r2SCAN+rVV10 predicts that cubic bismuth aluminum oxide Bi3Al5O12 (Ia-3d) has a bulk modulus K of 178 GPa. r²SCAN gives trigonal Pt-Hg compound Pt8Hg (P-3m1) a bulk modulus K of 244 GPa. r2SCAN+D3 predicts that monoclinic (COS)(CO2)8 (Cm) has a bulk modulus K of 8 GPa. r²SCAN predicts that tetragonal KBaNiUO6 (P4/nmm) has a bulk modulus K of 115 GPa. r²SCAN gives AlSi2C2N (P63mc) a bulk modulus K of 220 GPa. r2SCAN+rVV10 predicts that trigonal sodium scandium sulfide Na2Sc4S5 (P-3m1) has a bulk modulus K of 49 GPa. r²SCAN predicts that Ge2NbN4 (P63/mmc) has a bulk modulus K of 102 GPa. r²SCAN gives cubic SrLaAlTiO6 (F-43m) a bulk modulus K of 200 GPa. r²SCAN predicts that trigonal Se8S (P3121) has a bulk modulus K of 13 GPa. r2SCAN+rVV10 predicts that rhombohedral barium lanthanum bismuth antimonide Ba2La2Bi2Sb (R-3m) has a bulk modulus K of 21 GPa. r2SCAN+rVV10 gives monoclinic scandium oxide Sc2O3 (C2/m) a bulk modulus K of 163 GPa. Measurements on Sc2O3 (Ia-3) find a bulk modulus of 189 GPa (powder, equation of state). r²SCAN gives TmLu3Al8 (Pmmm) a bulk modulus K of 86 GPa. r²SCAN gives orthorhombic La3BN (Pnma) a bulk modulus K of 61 GPa. r²SCAN gives MgAl2SnP4 (I-4) a bulk modulus K of 76 GPa. r²SCAN gives tetragonal Zr-Co-Ga-Al compound ZrCoGaAl4 (P4/mmm) a bulk modulus K of 121 GPa. r2SCAN+rVV10 gives rhombohedral calcium lead bismuth telluride Ca3Pb3Bi6Te16 (R-3m) a bulk modulus K of 35 GPa.